[r2SCAN meta-GGA] orthorhombic TiRuO₄ (Cmmm, orthorhombic): mean atomic volume = 10.6 A^3/atom
[r2SCAN meta-GGA] orthorhombic Ga₂BiSb₂ (Cmc2₁, orthorhombic): mean atomic volume = 31.4 A^3/atom
[r2SCAN meta-GGA] hexagonal Re₆Ir (P6₃/m, hexagonal), NM calculation: mean atomic volume = 14.6 A^3/atom
[r2SCAN+rVV10] rhombohedral Sb₂SeS₂ (R3m, rhombohedral): mean atomic volume = 25.2 A^3/atom
[HSE06 hybrid DFT] rhombohedral YBO₃ (R3̄c, rhombohedral): mean atomic volume = 11.9 A^3/atom [observed: YBO3 (Cmcm): volume = 10.89 Å³/atom (diffraction)]
[r2SCAN meta-GGA] rhombohedral MgZr(BO₃)₂ (R3̄, rhombohedral): mean atomic volume = 9.9 A^3/atom
[r2SCAN meta-GGA] monoclinic ZnSn₂Cl₆ (C2/c, monoclinic): mean atomic volume = 28.3 A^3/atom
[r2SCAN+rVV10] monoclinic Sn₄Te₃Se (Pm, monoclinic): mean atomic volume = 31.0 A^3/atom